DFT results

BaSrAl2F10 in C2, on the lattice of BaSrGa2F10 by r2SCAN (remark: doubtful) → hole conductivity effective mass (directional harmonic mean) 7.653 m_e
CaCu2In in R-3m by r2SCAN → B_0 52 GPa
rhombohedral Ir3Au in R-3m, rhombohedral by PET-OMat-S (machine-learned potential) → volume per atom 15.3 Å³ per atom
trigonal ordered HfS1.25Te0.75 in P3m1, trigonal by HSE06+D3(BJ) → DOS near E_F (about ±0.4 eV) 0.179 states/eV per atom
hexagonal V2CO in P6_3/mmc, hexagonal by PET-MAD-S 1.6 (machine-learned potential) (remark: without LO-TO splitting) → highest phonon wavenumber at q = 0 (without LO–TO splitting) 695 cm^-1
triclinic FeTeCl7 in P1, triclinic by HSE06+D3(BJ) → net magnetization 0.56 μ_B/atom
orthorhombic Ca2SrCuO4 in Cmmm, orthorhombic, lattice parameters set to Ca2CdCuO4 values by r2SCAN → DOS near E_F (about ±0.2 eV) 0.145 states/eV per atom
monoclinic BaH4O2Br2 in C2/m, monoclinic by SG4 → volume per atom 23.9 Å³ per atom
monoclinic KHgSe in C2/m, monoclinic by PBEsol → mean bond length between the Se site and its 7 nearest neighbours 3.094 Å
rhombohedral Al7P4Sb3 in R3, rhombohedral, (11-20)-plane biaxial strain: -3% by HSE06 → calculated energy gap 1.44 eV
orthorhombic strontium zirconate in Cmcm, orthorhombic, at 7.5 GPa by r2SCAN → cell parameter a 8.052 Å, lattice constant b 8.179 Å, unit-cell edge length c 8.127 Å, mass density 5.631 g cm⁻³, mean distance to the closest neighbouring atom 2.167 Å, minimum distance from Zr to its nearest neighbors 2.072 Å; vs lab value: SrZrO3 (orthorhombic-I perovskite, Pnma) at ambient pressure: density = 5.46 g/cm³ (298 K, theoretical density)
rhombohedral Sn5S2SeTe2 in R-3m, rhombohedral, at 6 GPa by PBEsol → volume per atom 24.6 Å³ per atom
monoclinic Li2TlGaSe4 in C2, monoclinic by LDA → calculated energy gap 1.24 eV
monoclinic ordered Al0.5Ga0.5S in Cm, monoclinic, lattice parameters set to AlGaSe2 values by rVV10 → calculated smallest direct gap 1.010 eV
rhombohedral MgHg2Be2Te5 in R3m, rhombohedral, at 1 GPa by r2SCAN → relative change in volume ΔV/V_0 -2.121 %
orthorhombic ordered Be2Hf0.25Ti0.75 in Fmmm, orthorhombic, lattice parameters set to Be8HfZr3 values by HISS → DOS near E_F (about ±0.4 eV) 0.492 states/eV per atom
In4GeSb2Te in I-42m by SG4 → single-crystal elastic constant C44 25.09 GPa, Poisson's ratio (Hill) 0.305, longitudinal acoustic velocity (polycrystalline average) 3.478 km/s, transverse acoustic velocity v_T in polycrystalline form 1.843 km/s, Debye temperature from elastic constants 190.6 K
V2MnPd9 in P4/mmm, on the lattice of Nb2MnPd9 by PBEsol → transverse acoustic velocity v_T in polycrystalline form 2.724 km/s, Debye temperature from elastic constants 368.3 K
monoclinic arsenic triselenide in C2/m, monoclinic by r2SCAN+D3(BJ) → volume per atom 24.0 Å³ per atom; vs lab value: volume = 23.13 Å³/atom (diffraction)
tetragonal TiFe2In in P4/mmm, tetragonal by r2SCAN (remark: doubtful: it relaxed to a cell whose proportions differ from the given one's by over 8%) → net magnetization 0.90 μ_B/atom
SrAuNi4 in P-6m2 by r2SCAN → DOS near E_F (about ±0.2 eV) 0.797 states/eV per atom, spin polarization near E_F -66.18 %, largest on-site spin moment 0.588 Bohr magnetons
monoclinic CoIrGe2 in P2_1, monoclinic, uniaxial strain ε = +0.8% along [001] by PBEsol → DOS near E_F (about ±0.2 eV) 0.370 states/eV per atom
LaIrPd in Imma by HSE06 → DOS near E_F (about ±0.2 eV) 0.466 states/eV per atom
hexagonal Co7Ag in P-6m2, hexagonal, +2.4% uniaxial deformation along [11-20], cell otherwise fixed by PBEsol+DMFT → largest screened d-shell local moment in the paramagnetic phase 1.006 Bohr magnetons, largest instantaneous d-shell moment m_inst 1.670 Bohr magnetons, m*/m_band 2.751